Computed values

At the MACE-MPA-0 (machine-learned potential) level, B₃Al₂Sb₅ (C2, No. 5) shows a lowest optical phonon at the zone centre (negative if imaginary) of 77.83 cm⁻¹.

According to GGA-PBE, BaSr₂MgSn₂O₈ (P3̄m1, No. 164) has a lowest optical phonon at the zone centre (negative if imaginary) of -139.4 cm⁻¹.

According to GGA-PBEsol, Si₂CO₆ (C2, No. 5) has a lowest optical phonon at the zone centre (negative if imaginary) of 128.0 cm⁻¹.

According to PET-MAD-S 1.6 (machine-learned potential), Li2ClI (P3m1) has a lowest optical phonon at the zone centre (negative if imaginary) of 59.44 cm⁻¹.

At the GGA-PBE level, fluorite-type PtSn2 (Fm-3m) shows a lowest optical phonon at the zone centre (negative if imaginary) of 120.2 cm⁻¹.

At the PET-OMAD-S (machine-learned potential) level, SnGe4SeTe4 (Cm) shows a lowest optical phonon at the zone centre (negative if imaginary) of 44.08 cm⁻¹.

According to EAM (force field), CuWMoAl (F4̄3m, No. 216) has a lowest optical phonon at the zone centre (negative if imaginary) of 158.7 cm⁻¹.

According to GGA-PBE, Ba₂TiTaO₆ (P4/mmm, No. 123) has a lowest optical phonon at the zone centre (negative if imaginary) of 97.61 cm⁻¹.

At the GGA-PBEsol level, ordered Cd₀.₅Zn₀.₅Se (R3̄m, No. 166) shows a lowest optical phonon at the zone centre (negative if imaginary) of -50.05 cm⁻¹.

According to GGA-PBEsol, FePd3 (P4/mmm) (remark: not the ground state) has a lowest optical phonon at the zone centre (negative if imaginary) of 104.8 cm⁻¹.

According to SevenNet-l3i5 (machine-learned potential), ZrNbN₂ (P6̄m2, No. 187) (+3% biaxial strain in the (0001) plane, other dimensions held) has a lowest optical phonon at the zone centre (negative if imaginary) of 126.6 cm⁻¹.

At the DFT-LDA level, KBiO₂ (R3̄m, No. 166) shows a lowest optical phonon at the zone centre (negative if imaginary) of 80.86 cm⁻¹.

According to GGA-PBE, In₃SbP₂ (I4̄m2, No. 119) has a lowest optical phonon at the zone centre (negative if imaginary) of 42.09 cm⁻¹.

At the PET-OMat-S (machine-learned potential) level, Li2ScInI6 (Fm-3m) shows a lowest optical phonon at the zone centre (negative if imaginary) of -134.3 cm⁻¹.

According to PET-OMat-S+D3(BJ) (machine-learned potential), InGaAs2 (P3m1) (+1.5% biaxial strain in the (11-20) plane, other dimensions held) has a lowest optical phonon at the zone centre (negative if imaginary) of 43.15 cm⁻¹.

According to SevenNet-0 (machine-learned potential), In₂AlAsSb₂ (Imm2, No. 44) (-3% biaxial strain in the (001) plane) has a lowest optical phonon at the zone centre (negative if imaginary) of 41.74 cm⁻¹.

According to MEAM (force field), MnNi₄ (R3̄m, No. 166) has a lowest optical phonon at the zone centre (negative if imaginary) of 88.02 cm⁻¹.

According to GGA-PBEsol, gupeiite (triiron silicide) has a lowest optical phonon at the zone centre (negative if imaginary) of 261.7 cm⁻¹.

At the GGA-PBEsol level, yttrium orthoaluminate (R32, No. 155) (-1.2% uniaxial strain along [1-100]) shows a lowest optical phonon at the zone centre (negative if imaginary) of 125.6 cm⁻¹.

As measured, unstrained SnS2 (P-3m1) has an electronic permittivity of 5.7 (along c) and a refractive index of 2.16 (at 589 nm, least principal value). At the r²SCAN level, SnS2 (Fd-3m) (+2% uniaxial strain along [110]) shows a lowest optical phonon at the zone centre (negative if imaginary) of 62.99 cm⁻¹, a mean electronic relative permittivity of 6.354 and a long-wavelength refractive index (mean over directions) of 2.521.

At the GGA-PBE level, Nb₂MnFe (P4/mmm, No. 123) shows a lowest optical phonon at the zone centre (negative if imaginary) of 122.8 cm⁻¹.

At the PET-OMat-S (machine-learned potential) level, TiSiC₂ (P3m1, No. 156) shows a lowest optical phonon at the zone centre (negative if imaginary) of 60.58 cm⁻¹.

At the PET-OMAD-S (machine-learned potential) level, InB₂N₃ (Cm, No. 8) shows a lowest optical phonon at the zone centre (negative if imaginary) of 154.9 cm⁻¹.

At the RPBE+D3 level, ordered K₀.₅Na₀.₅H (P4/mmm, No. 123) (+4.5% shear strain between [110] and [001]) shows a lowest optical phonon at the zone centre (negative if imaginary) of -149.6 cm⁻¹.